Computed values

BeZnTe2 (R3m) (+3% biaxial strain in the (0001) plane) was studied in DFT-r2SCAN, where its energy relative to the unstrained cell equals 15.89 meV/atom and its mean in-plane stress, positive in tension equals 3.188 GPa.
Within SevenNet-l3i5 (machine-learned potential), Bi3Br2Ca6I (C2/m, #12) is found to have a volume of 34.2 Å³ per atom.
Within MGGAC, BaHfLi2O4 (I-42m, #121) is found to have a mean electron mass of 0.61 electron masses.
BiK2Na (P63/mmc, #194) was studied in DFT-PBEsol, where its elastic constant C44 equals 7.28 GPa, its Poisson's ratio (Hill average) equals 0.233, its longitudinal speed of sound in a polycrystal equals 2.767 km/s, its transverse speed of sound in a polycrystal equals 1.633 km/s and its elastic Debye temperature equals 159.1 K.
O8TiW2 (P-3m1, #164) was studied in N12, where its mean electronic relative permittivity equals 4.398, its long-wavelength refractive index (mean over directions) equals 2.097 and its birefringence (extraordinary less ordinary index) equals -0.194.
AsBaMn (P4/nmm, #129) (in the unit cell of BaMnP) was studied in SevenNet-0 (machine-learned potential), where its lowest optical phonon at the zone centre (negative if imaginary) equals 55.05 cm⁻¹.
Within HSE12s, SrCa2Zn (P4/mmm) is found to have a bulk modulus of 19 GPa.
Within DFT (LDA), Al4NSb3 (I-42m, #121) is found to have a lowest optical phonon at the zone centre (negative if imaginary) of 81.85 cm⁻¹.
Within HISS, AsSb2Sc4Te (Cmmm, #65) (in the unit cell of Sc4Bi2AsTe) is found to have a density of states within about 0.2 eV of the Fermi level of 0.286 states/eV per atom.
La2MgZnN (P4/mmm) was studied in AM05, where its density of states within about 0.2 eV of the Fermi level equals 0.710 states/eV per atom.
Within BEEF-vdW, AuPd2Sc (P4/mmm, #123) is found to have a density of states within about 0.2 eV of the Fermi level of 0.239 states/eV per atom, a mean Fermi velocity of 3.564 10⁵ m/s, a Drude plasma energy (mean over directions) of 2.719 eV, a Drude plasma energy (in the basal plane) of 2.683 eV, a Drude plasma energy (along c) of 2.788 eV and a resistivity times mean free path, ρλ (mean over directions) of 37.79 10⁻¹⁶ Ω m².
Within BLYP, CmNi2 (Fd-3m, #227) is found to have a density of states within about 0.2 eV of the Fermi level of 0.495 states/eV per atom and a largest spin moment on one atom of 6.594 μB.
Within r2SCAN+D3(BJ)-ATM, cubic SZn (sheared by +4.5% between the [110] and [001] axes) (remark: without LO-TO splitting) is found to have a top optical phonon of 282 cm⁻¹. Measurements on unstrained SZn (F-43m) find a highest zone-centre phonon of 278 cm⁻¹ (at 16 K, by Raman scattering).
FeNbNiSi2 (I-4m2, #119) was studied in DFT-PBEsol, where its elastic constant C33 equals 363.2 GPa, its elastic constant C44 equals 93.56 GPa, its Poisson's ratio (Hill average) equals 0.295, its longitudinal speed of sound in a polycrystal equals 7.144 km/s, its transverse speed of sound in a polycrystal equals 3.855 km/s and its elastic Debye temperature equals 549.9 K.
Within DFT-HSE06, ordered Mg0.5Zn0.5Te (I-42d, #122) (under biaxial strain of +1% in the (110) plane) is found to have a lattice constant a of 6.330 Å, a lattice constant c of 12.67 Å, a density of 4.513 g/cm³, a mean distance to the nearest neighbour of 2.707 Å, a shortest distance from Zn to its first shell of neighbours of 2.677 Å and a longest distance from Zn to its first shell of neighbours of 2.687 Å.
Br3Cs2F3KMo (Fmm2, #42) was studied in DFT (LDA) (remark: doubtful: it includes the strain energy of another functional's geometry), where its energy of formation equals -2.09 eV per atom.
NbSi6TaW (P2, #3) was studied in DFT-PBEsol, where its bulk modulus equals 205 GPa.
Ni5V (Cmmm, #65) was studied in DFT-HSE06, where its density of states within about 0.2 eV of the Fermi level equals 0.549 states/eV per atom.
Within DFT (LDA), Al5N4Sb (I-4m2, #119) is found to have a density of states within about 0.2 eV of the Fermi level of 0.233 states/eV per atom.
OS7Ti4 (P1, #1) was studied in MS1 (remark: doubtful: so small a gap may close between the k-points), where its calculated band gap equals 0.05 eV.
ordered In0.2Ga0.8P0.2Sb0.8 (R3m, #160) was studied in WC, where its volume equals 28.6 Å³ per atom.
Within DFT-PBEsol, ZrNb5 (C2/m) is found to have a density of states within about 0.2 eV of the Fermi level of 1.488 states/eV per atom.
Cu2S2SiTe2Zn (Fmm2, #42) was studied in DFT-HSE06, where its volume equals 22.4 Å³ per atom.
BaSn3Zn2 (P6/mmm, #191) was studied in WC (remark: doubtful), where its density of states within about 0.2 eV of the Fermi level equals 0.372 states/eV per atom.